the dhcp Co(0001) surface (P63/mmc) (film 6.0 angstroms in thickness) was studied in WC, where its magnetic moment equals 1.64 μB/atom.

Within LDA, a (100) film of MnO2 (about 9 Å thick) (remark: not the ground state) is found to have a magnetic moment of 0.99 μB/atom.

Fe3Ni2 (C2/m) was studied in WC, where its magnetic moment equals 1.82 μB/atom. Measurements on Fe0.6Ni0.4 (alloy, Fm-3m) find a saturation moment per atom of 1.8 μB (experimental value quoted from Swartzendruber et al.).

Within GGA-PBEsol, FeCo2 (Cmcm) is found to have a magnetic moment of 1.84 μB/atom.

The (110) surface of FeCoNi2B2 (Fmm2) (3.6 Å film) was studied in LDA, where its magnetic moment equals 0.67 μB/atom.

the Cu3Au-type PtNi3(111) surface (film 6.2 angstroms in thickness) was studied in LDA, where its magnetic moment equals 0.61 μB/atom.

Within LDA, the Be3Mn(111) surface (Pm-3m) (film 9.3 angstroms in thickness) is found to have a magnetic moment of 0.01 μB/atom.

Within HSE, TiMoCN (P3m1) is found to have a magnetic moment of 0.25 μB/atom.

Within GGA-PBE, the (110) surface of MnNiAgGa (P4mm) (6.1 Å film) is found to have a magnetic moment of 0.96 μB/atom.

A freestanding sheet of MnBi2Te4 (R-3m) (N = 2 layers) was studied in r²SCAN, where its magnetic moment equals 0.71 μB/atom.

A thin film exposing the (111) face of Au (thickness ≈ 12 Å, Fe substituted for the outermost Au) was studied in GGA-PBE, where its magnetic moment equals 1.20 μB/atom.

CoNi2Cu (P4mm) was studied in GGA-PBE, where its magnetic moment equals 0.68 μB/atom.

the CoNi2(0001) surface (P-3m1) (film 6.0 angstroms in thickness) was studied in LDA, where its magnetic moment equals 1.05 μB/atom.

BaEuTi2O6 (I-42m) was studied in LDA, where its magnetic moment equals 0.68 μB/atom.

Within rev-vdW-DF2, a freestanding sheet of β-H2CoO2 (1-layer-thick film) is found to have a magnetic moment of 0.60 μB/atom.

the B20 MnSi(001) surface (P213) (film 8.9 angstroms in thickness) was studied in LDA, where its magnetic moment equals 0.71 μB/atom.

Within LDA, a freestanding sheet of VPtSSe3 (Pm) (N = 2 layers) is found to have a magnetic moment of 0.14 μB/atom.

Within LDA, the (110) surface of Ni (Fm-3m) (11.0 Å film) is found to have a magnetic moment of 0.63 μB/atom.

The (11-20) surface of CoRhAl (P3m1) (5.4 Å film) was studied in GGA-PBEsol, where its magnetic moment equals 0.61 μB/atom.

the MgMnGe(001) surface (P4/nmm) (film 12.9 angstroms in thickness) was studied in GGA-PBE, where its magnetic moment equals 0.67 μB/atom.

MnFePtNi (R3m) was studied in r²SCAN (remark: not the ground state), where its magnetic moment equals 1.88 μB/atom.

Within LDA, CuAu-type NiPt is found to have a magnetic moment of 0.29 μB/atom. Experiment gives Ni0.5Pt0.5 (alloy, Fm-3m) a saturation moment per atom of 0.22 μB (average moment per atom).

YVSi2S2 (P4mm) was studied in r²SCAN, where its magnetic moment equals 0.18 μB/atom.

Within HSE06+D3(BJ), B1 GdN is found to have a magnetic moment of 3.50 μB/atom. Experimentally, GdN (Fm-3m) has a saturation moment per atom of 3.3 μB (0 K).

the Mn3Ge(111) surface (Pm-3m) (film 6.2 angstroms in thickness) was studied in WC, where its magnetic moment equals 1.38 μB/atom.

Within GGA-PBE, MnB2 (P6/mmm) (remark: not the ground state) is found to have a magnetic moment of 0.60 μB/atom. Experiment gives it a saturation moment per atom of 0.19 μB (per Mn atom, corrected for Mn3B4 impurity).

VSe (P63/mmc) was studied in GGA-PBE (remark: not the ground state), where its magnetic moment equals 1.23 μB/atom.

the MnVO4(100) surface (Pmn21) (film 7.2 angstroms in thickness) was studied in WC, where its magnetic moment equals 0.66 μB/atom.

Within rVV10, Mn2CdSi (P4/mmm) is found to have a magnetic moment of 1.09 μB/atom.

the Fe3Co2(010) surface (Fmmm) (film 3.9 angstroms in thickness) was studied in r²SCAN, where its magnetic moment equals 2.45 μB/atom.

Co2Ni2GeSi3 (Amm2) was studied in LAK, where its magnetic moment equals 0.14 μB/atom.

MnBiSbTe4 (R3m) was studied in r²SCAN+rVV10, where its magnetic moment equals 0.71 μB/atom.